DFT results

Q: What does r2SCAN give for orthorhombic CaFeB<sub>4</sub> (Pbam)?
A: The E<sub>form</sub> is -0.35 eV per atom.

Q: What does r2SCAN, from the optical spectrum give for A15 Mo<sub>3</sub>Pt?
A: The plasma frequency of the conduction electrons is 4.78 eV.

Q: What does r2SCAN+rVV10 give for a (100) slab of orthorhombic Cs<sub>2</sub>Te (caesium telluride) (Pnma) (remark: perhaps lowered by a distortion)?
A: The surface energy γ is 0.25 J/m².

Q: What does r2SCAN+U give for orthorhombic LiMgVO<sub>4</sub> (Imma) (temperature: 300)?
A: The phonon thermal conductivity κ<sub>ph</sub> in the direction where it is highest, from the Boltzmann equation with r2SCAN+U at 300 K is 6.80 W m-1 K-1, the r2SCAN+U BTE mean phonon thermal conductivity at 300 K neglecting phonon-isotope scattering is 5.53 W m-1 K-1, the Γ<sub>4ph</sub>/Γ<sub>total</sub> of heat-carrying phonons at 300 K (r2SCAN+U, BTE) is 13.0 %, the r2SCAN+U BTE phonon MFP at 50% thermal conductivity accumulation at 300 K is 20.0 nm, the lattice thermal conductivity along the a axis at 300 K from the Boltzmann transport equation with r2SCAN+U is 4.16 W m-1 K-1 and the κ<sub>lat</sub>,b (300 K, BTE, r²SCAN+U) is 6.80 W m-1 K-1.

In the lab, In5As3P2 (alloy, F-43m) shows a band gap of 0.79 eV (film, 77 K, photoluminescence).
Q: What does HSE06 give for In5As3P2 (R3m)?
A: The calculated minimum vertical gap between the valence and conduction bands is 0.73 eV.

Q: What does Boltzmann equation in r2SCAN+U give for delafossite cuprous aluminate (R-3m) (temperature: 300)?
A: The average phonon linewidth-to-frequency ratio at 300 K from the Boltzmann transport equation with r2SCAN+U is 1.75 % and the proportion of κ<sub>lat</sub> due to intermode phonon tunnelling at 300 K (Boltzmann transport, r²SCAN+U) is 0.28 %.

Task: estimate the r2SCAN result for triclinic BaAcScZrO<sub>6</sub> (P1).
Answer: bulk modulus B 157 GPa

Q: What does r2SCAN give for a (11-1) slab of monoclinic KVCl<sub>6</sub> (C2/c)?
A: The surface energy γ is 0.07 J/m².

Task: estimate the r2SCAN+rVV10, from the Fermi surface result for tetragonal Th<sub>2</sub>SnN<sub>2</sub> (I4/mmm).
Answer: average plasma frequency 4.14 eV

Task: estimate the anisotropic Eliashberg theory in r2SCAN result for rhombohedral PdBe<sub>2</sub> (R-3m) (spin-orbit: if heavy).
Answer: anisotropic Eliashberg T<sub>c</sub> (r2SCAN, with any spin-orbit correction) 0.5 K

Task: estimate the phonons at Γ and the response to a field (r2SCAN+rVV10) result for Sn3TeSe2 (Pnma) (temperature: 600, bands: hse06, carriers: electrons, doping: 19).
Answer: ε<sub>s</sub> (AMSET input) 33.0 and effective POP energy 19 meV

Q: What does HSE06 give for orthorhombic Ca<sub>2</sub>OBr<sub>2</sub> (Ibam) (carriers: electrons)?
A: The HSE06 minimum same-k energy spacing from the lowest conduction band to the next near the conduction band minimum (up to 5 eV) is 1.45 eV.

Q: What does r2SCAN give for monoclinic LiNi<sub>12</sub>O<sub>13</sub> (C2/m)?
A: The average volume per atom is 8.9 A^3/atom.

Task: estimate the r2SCAN result for Ba7Bi8O24 (Pm-3m).
Answer: shear modulus of elasticity 64 GPa and Young's modulus of elasticity 163 GPa

Q: What does r2SCAN+rVV10 give for a (02-21) slab of rhombohedral S (sulphur) (R-3)?
A: The surface energy γ is 0.18 J/m².

Task: estimate the PBEsol result for monoclinic PbHgS<sub>2</sub> (C2/m).
Answer: crystallographic density D<sub>x</sub> 8.18 g/cm³, E<sub>compound</sub> − E<sub>competing</sub> phases 69 meV/atom and N(E<sub>F</sub>) 0.01 per eV per atom